At the G0W0@r²SCAN level, orthorhombic BaCaSi (space group Pnma) shows an electrons' onset of fast impact ionisation by G0W0 of 2.7 eV, a holes' onset of fast impact ionisation by G0W0 of 1.6 eV, a lifetime of electrons 15 eV above the conduction bottom by G0W0 of 0.28 fs and a computed band gap by G0W0, as the ionisation rates use it of 0.73 eV.
According to G0W0@r²SCAN, LiGaO2 (space group Cm) has an electrons' onset of fast impact ionisation by G0W0 of 13.5 eV, a holes' onset of fast impact ionisation by G0W0 of 12.9 eV, a lifetime of electrons 15 eV above the conduction bottom by G0W0 of 5.19 fs and a computed band gap by G0W0, as the ionisation rates use it of 4.55 eV. In experiments on LiGaO2 (Pna21), the band gap is 5.6 eV (powder, optical band gap).
According to G0W0@r²SCAN, hexagonal MoSe₂ (space group P6₃/mmc) has an electrons' onset of fast impact ionisation by G0W0 of 3.8 eV, a computed band gap by G0W0, as the ionisation rates use it of 1.06 eV, a holes' onset of fast impact ionisation by G0W0 of 4.0 eV and a lifetime of electrons 15 eV above the conduction bottom by G0W0 of 0.54 fs. In the lab, it shows a band gap of 1.1 eV (layer-type).
According to G0W0@r²SCAN, orthorhombic Cs₂CdSn (space group Cmcm) has an electrons' onset of fast impact ionisation by G0W0 of 2.7 eV, a holes' onset of fast impact ionisation by G0W0 of 2.4 eV, a lifetime of electrons 15 eV above the conduction bottom by G0W0 of 0.51 fs and a computed band gap by G0W0, as the ionisation rates use it of 0.72 eV.
At the G0W0@r²SCAN level, orthorhombic Rb₂HgGe (space group Cmcm) shows an electrons' onset of fast impact ionisation by G0W0 of 2.5 eV, a computed band gap by G0W0, as the ionisation rates use it of 0.68 eV, a holes' onset of fast impact ionisation by G0W0 of 1.5 eV and a lifetime of electrons 15 eV above the conduction bottom by G0W0 of 0.37 fs.